[PW91] trigonal Cd4SeTe3 (space group P3m1, #156), -1% equibiaxial strain in (0001): computed band gap = 0.31 eV
[r²SCAN] Rh3Ag3Sb2 (space group P4mm): density of states within about 0.2 eV of the Fermi energy = 0.533 states/eV per atom
[LDA (VWN)] monoclinic SnGe3Se3Te (space group Pm, #6) (remark: doubtful: the gap is so narrow that the bands may be inverted): hole effective mass (harmonic mean over directions) = 0.248 m_0
[PBE] tetragonal SnP, under biaxial strain of -3% in the (001) plane, other dimensions fixed (remark: without LO-TO splitting): highest-frequency Γ mode without LO–TO splitting = 244 1/cm
[PBE] trigonal Al2NiTi (space group P3m1, #156): a = 2.822 Å, c = 8.548 Å, theoretical density = 4.522 g/cm³, mean NN distance = 2.599 Å
[SevenNet-l3i5 (machine-learned potential)] monoclinic Sn2Ge5Se7 (space group C2/m, #12): lowest Γ-point phonon frequency excluding acoustic modes (imaginary reported as negative) = -73.31 1/cm
[HSE06] tetragonal InScY2N4 (space group I-4m2, #119), +3% equibiaxial strain in (001): computed minimum direct band gap = 1.863 eV
[r²SCAN] orthorhombic GaIn2P3 (space group Imm2, #44), -0.8% axial strain in the [001] direction: atomic volume = 23.7 Å^3/atom
[PBE] ZnCdAl (space group P4mm): ΔE_f = 0.09 eV/atom
[HSE06] W2SSe3, freestanding sheet (remark: doubtful): ionization energy = 5.81 eV
[PBE0] trigonal PtSSe (space group P3m1, #156): computed band gap = 1.13 eV
[B3LYP] tetragonal Cd2AgCCl (space group P4/mmm, #123), shear strain of +1.5% between the [100] and [001] directions: computed minimum direct band gap = 2.030 eV
[MACE-MPA-0 (machine-learned potential)] rhombohedral Cu5S3Se2 (space group R3m, #160): atomic volume = 19.2 Å^3/atom
[PBE] monoclinic Ti2WHfO8 (space group Cm, #8): density of states within about 0.4 eV of the Fermi energy = 0.344 states/eV per atom
[r²SCAN] tetragonal WGeSi (space group I4mm, #107): electronic DOS g(E_F) = 0.077 states/eV per atom
[PBEsol] famatinite Cu3SbS4 (space group I-42m), +3% biaxial strain in the (100) plane: atomic volume = 19.4 Å^3/atom; vs experiment: unstrained Cu3SbS4 (I-42m): volume 19.49 Å³/atom (diffraction)